First-principles data

Compound; Space group; Case; experiment; Functional; Remark; Result
GaSe2; P1; -; -; HSE06; -; "lattice constant a 3.890 Å; lattice constant b 6.352 Å; lattice constant c 7.241 Å; density 4.702 g/cm³; mean distance to the nearest neighbour 2.368 Å"
Ba2BiTaO6; R-3; -2.4% uniaxial deformation along [11-20], cell otherwise fixed; Ba2BiTaO6 (R-3): band gap = 3.2 eV (film, 40 nm, optical absorption); HSE06@PBE; doubtful: the cells may differ in a second way, such as a distortion that only some of them made, so their differences needn't come from the stated change; computed smallest direct gap 3.544 eV